| compound | symmetry | case | method | remark | result | expt. |
|---|---|---|---|---|---|---|
| tetragonal Nb-Fe-Zn compound Nb₂FeZn | P4/mmm, #123 | - | MACE-MPA-0 (machine-learned potential) | - | elastic stiffness coefficient c44 53.14 GPa; Poisson's ratio (Voigt–Reuss–Hill average) 0.382; polycrystalline longitudinal sound velocity 5.298 km/s; transverse acoustic velocity vT in polycrystalline form 2.312 km/s; θD^el 311.9 K | - |
| triclinic magnesium gallium fluoride MgGaF₅ | P1̄, #2 | - | v2-sregTM | doubtful | hole effective mass (harmonic mean over directions) 3.659 m_0 | - |
| triclinic C₁₄H₁₂O₈S₄ | P1̄, #2 | +1% [001] uniaxial strain | rVV10 | doubtful: the cell isn't fully relaxed | V/N 11.1 Å³ per atom | unstrained C14H12O8S4 (P-1): volume = 11.43 Å³/atom (100 K, diffraction) |
| tetragonal W-Co-Pt compound WCoPt₂ | I4/mmm, #139 | spins antiparallel between neighbouring (001) planes | PBEsol | - | V/N 13.8 Å³ per atom | - |
| monoclinic KCN₅O₂ | Cc, #9 | - | TASK | doubtful | CBM effective mass 7.23 m_0 | - |
| trigonal cadmium mercury zinc oxide CdHgZn₄O₆ | P3m1, #156 | - | PBEsol | - | elastic stiffness coefficient c44 13.05 GPa; Poisson's ratio (Voigt–Reuss–Hill average) 0.412; polycrystalline longitudinal sound velocity 4.672 km/s; transverse acoustic velocity vT in polycrystalline form 1.811 km/s; θD^el 257.8 K | - |
| tetragonal barium strontium chloride BaSrCl₄ | P4/mmm, #123 | +2.4% equibiaxial strain in (110) | PBEsol+D3 | - | CBM effective mass 0.51 m_0 | - |
| tetragonal barium copper nickel phosphide Ba₂CuNi₃P₈ | P4̄m2, #115 | -2.4% [110] uniaxial strain | PET-MAD-S 1.6 (machine-learned potential) | - | total energy per atom referenced to zero strain 4.088 meV/atom; uniaxial normal stress (compression negative) -3.027 GPa | - |
| monoclinic copper selenide CuSe | C2/m, #12 | - | r2SCAN | - | average Se-site bond length (3 nearest neighbors) 2.385 Å | - |
| Pb3CdSe4 | P4/mmm | +1% biaxial strain in the (100) plane | r2SCAN | - | total energy per atom referenced to zero strain 1.544 meV/atom; mean in-plane stress σ∥ (positive = tensile) 0.938 GPa | - |
| monoclinic C₂MgN₂Se₂ | P2₁/c, #14 | at 1.5 GPa | rVV10 | - | V/N 18.1 Å³ per atom | - |
| orthorhombic CdMg₃S₃Se | Pmm2, #25 | - | PET-OMAD-S (machine-learned potential) | - | wavenumber of the lowest-lying optical phonon at the Brillouin zone centre (negative if imaginary) 51.41 1/cm | - |
| orthorhombic barium zirconium titanium oxide Ba₃ZrTi₂O₉ | Pmm2, #25 | at 6 GPa | HSE06 | - | calculated Eg^dir 3.936 eV | - |
| Pb2Hg3ZnS6 | P3m1 | - | r2SCAN | - | hole effective mass (harmonic mean over directions) 0.373 m_0 | - |
| Eu2Rh2Al8SiGe3 | I4mm | at 16 GPa | SOGGA | - | magnetic moment 0.86 μB/atom | - |
| monoclinic iron niobium selenide FeNb₂Se₆ | C2/m, #12 | - | HSE06 | - | maximum site-projected spin moment 3.051 μB | - |